r2SCANh run on Cs2Ba3(P2O7)2 (P212121) finished: enthalpy of formation = -2.87 eV per atom
r2SCAN+rVV10 run on L21 Pd2HfAl finished: longitudinal sound speed = 4.38 km/s, S-wave velocity VS = 1.50 km/s, Debye temperature = 201 K; vs lab value: Debye temperature = 182 K (polycrystal, calorimetric, T³ term of the low-temperature heat capacity)
B3LYP run on orthorhombic KCN (Pmmn) (remark: in the model cell's axes, which needn't be the real crystal's) finished: elastic modulus C11 = 25.8 GPa, elastic modulus C12 = 4.5 GPa, elastic modulus C13 = 15.8 GPa, elastic modulus C33 = 36.7 GPa, elastic modulus C44 = 1.3 GPa, elastic modulus C66 = 5.2 GPa
HSE06 with spin-orbit coupling run on B3 BeS, geometry: r2SCAN finished: computed Eg^dir = 6.77 eV
OFR2 run on half-Heusler ErPdSb finished: rigidity modulus μ of the isotropic aggregate = 50.5 GPa, effective isotropic Young modulus Y = 131 GPa, isotropic Poisson ratio ν = 0.294, elastic modulus C11 = 166 GPa, elastic modulus C12 = 75.5 GPa, elastic modulus C13 = 75.5 GPa; vs lab value: Young's modulus = 123 GPa (half-Heusler, polycrystal, PEM)
PBE run on delta′-LiAl3 (Pm-3m) finished: rigidity modulus μ of the isotropic aggregate = 43.1 GPa, effective isotropic Young modulus Y = 106 GPa, isotropic Poisson ratio ν = 0.226, elastic modulus C11 = 131 GPa, elastic modulus C12 = 30.9 GPa, elastic modulus C13 = 30.9 GPa
B3LYP run on Bi1 I1 O4 (Pca21) finished: cell length a = 5.812 Å, cell length b = 11.418 Å, length of lattice vector c = 5.891 Å; vs lab value: a = 5.658, b = 11.039, c = 5.748 Å (296 K, diffraction, on the paper's own axes)
PBEsol run on Cs2 Sb1 (Pnma) finished: atomic volume = 46.7 Å^3/atom; vs lab value: volume = 46.27 Å³/atom (diffraction)
revPBE+D3 run on FeCr2O4 (Fd-3m) (remark: D3 may have made this false) finished: computed energy band gap = 0.00 eV; vs lab value: FeCr2O4 (Fddd): band gap = 2.5 eV (single crystal, 10 K, optical conductivity onset from reflectivity)
r2SCAN run on NbAu2 (P6/mmm) finished: atomic volume = 17.2 Å^3/atom; vs lab value: volume = 16.89 Å³/atom (diffraction)
RPBE run on Rh2 Si1 (Pnma) finished: enthalpy of formation = -0.70 eV per atom
optB88-vdW run on rock-salt EuTe finished: site-resolved spin magnetic moment of Eu = 6.84 Bohr magnetons; vs lab value: ordered moment = 6.94 μB (NaCl type, for Eu, extrapolated to 0 K)
PBE+D3 run on AlB2-type MgB2 (P6/mmm) (remark: without LO-TO splitting) finished: top zone-centre optical mode = 700 cm^-1
BLYP run on Ho-211 (BaHo2CuO5) (remark: 4f levels left out) finished: computed energy band gap = 0.82 eV
B3LYP run on 2-MnP4 (P-1) finished: site-resolved spin magnetic moment of Mn = 0.00 Bohr magnetons
OFR2 run on γ'-MoC (P63/mmc) finished: rigidity modulus μ of the isotropic aggregate = 134 GPa, effective isotropic Young modulus Y = 356 GPa, isotropic Poisson ratio ν = 0.328, elastic modulus C11 = 521 GPa, elastic modulus C12 = 167 GPa, elastic modulus C13 = 320 GPa; vs lab value: MoC (hexagonal): Poisson's ratio = 0.204